Calculated properties

According to HSE12s, a (0001)-oriented film of NiCu2Al2 (thickness ≈ 10 Å, indices referred to the ordered cell, Mg substituted for the outermost Al) has a calculated Eg of 0.00 eV.
According to PBEsol, the (110) surface of MoGeSi [P4/mmm] (6.9 Å film) has a calculated Eg of 0.00 eV.
At the HSE06 level, half-Heusler ScNiBi shows a calculated Eg of 0.27 eV.
According to PBEsol, rhombohedral NaLuSe2 [R-3m] has a calculated Eg of 1.71 eV.
According to HISS, a (100)-oriented film of SrO2 (slab thickness of about 10 Å) has a calculated Eg of 4.81 eV.
According to r²SCAN+rVV10, the (110) surface of MnAuAg [I4mm] (11.8 Å film) has a calculated Eg of 0.00 eV.
At the HSE06 level, a tetragonal LaTeSe2O(100) slab [P4/nmm] (8.2 Å thick) shows a calculated Eg of 0.00 eV.
According to DD-RSH-CAM, rhombohedral CuNbO3 [R-3] has a calculated Eg of 2.97 eV. In experiments on CuNbO3 (C2/m), the band gap is 1.89 eV (powder, diffuse reflectance).
At the r²SCAN+SOC level, the (110) surface of MgSc2Hf [P4/mmm] (9.0 Å film) shows a calculated Eg of 0.00 eV.
According to PBEsol, tetragonal Sr3MnSnO7 [I4mm] (remark: not the ground state) has a calculated Eg of 0.00 eV.
According to r2SCAN, YIn3Ir4O14 [R-3m] has a calculated Eg of 0.00 eV.
At the LDA level, a hexagonal Nb4B2SnS(11-20) slab [P-6m2] (8.2 Å thick) shows a calculated Eg of 0.00 eV.
At the HSE06+D3 level, HgHI [P1] shows a calculated Eg of 2.38 eV.
At the SCAN+rVV10 level, a rhombohedral Ca2Y2Au3(10-11) slab [R-3m] (8.5 Å thick) shows a calculated Eg of 0.00 eV.
According to HSE06, a (11-20) film of YScAu2Ga2 (about 9 Å thick) has a calculated Eg of 0.00 eV.
At the HSE03 level, a monoclinic NbP2(110) slab [C2/m] (9.0 Å thick) shows a calculated Eg of 0.00 eV.
According to HSE06, the (010) surface of BaPt2AsSb [P21/m] (6.9 Å film) has a calculated Eg of 0.00 eV.
At the HSE06 level, a monoclinic SiO2(001) slab [P2_1/c] (4.1 Å thick) shows a calculated Eg of 7.38 eV. In the lab, bulk SiO2 (amorphous, fused silica) shows a band gap of 9.0 eV (298 K).
At the LC-ωPBE level, monoclinic ordered Al4P2.5As0.5Bi [Pm] shows a calculated Eg of 4.71 eV.
According to r²SCAN+SOC, a monoclinic Au5Cu2(001) slab [C2/c] (10.9 Å thick) has a calculated Eg of 0.00 eV.
At the PBEsol level, monoclinic Ba6NO3F2 [C2/m] shows a calculated Eg of 0.00 eV.
At the HSE06 level, CaBi2O6 [P-31m] shows a calculated Eg of 2.81 eV.
According to HISS, monoclinic Ni3Cu2Ga [C2/m] has a calculated Eg of 0.00 eV.
According to HSE06, a hexagonal ordered Ba0.5Ca0.5As(11-20) slab [P-6m2] (9.4 Å thick) has a calculated Eg of 0.32 eV.
At the HISS level, the (110) surface of NbPdSi [Pnma] (8.1 Å film) shows a calculated Eg of 0.00 eV.
At the HSE03 level, a tetragonal MgYSc4(110) slab [P4/mmm] (9.4 Å thick) shows a calculated Eg of 0.00 eV.
At the HSE06 level, trigonal ordered Na0.5Li1.5CO3 [P-3m1] shows a calculated Eg of 5.09 eV.
At the DD-PBE0 level, tetragonal LiZn2GaSe4 [I-42m] shows a calculated Eg of 2.68 eV.
According to DD-r²SCANH, Zn3As2O8 [P-1] has a calculated Eg of 5.58 eV.
At the HSE12s level, a rhombohedral ordered LaIn0.25Ga0.75(11-20) slab [R-3m] (13.3 Å thick) shows a calculated Eg of 0.00 eV.
At the PBEsol level, a hexagonal In3P2As(10-10) slab [P6_3mc] (10.9 Å thick) shows a calculated Eg of 0.79 eV.
According to WC, monoclinic Pd4Au3Sn2 [C2/m] has a calculated Eg of 0.00 eV.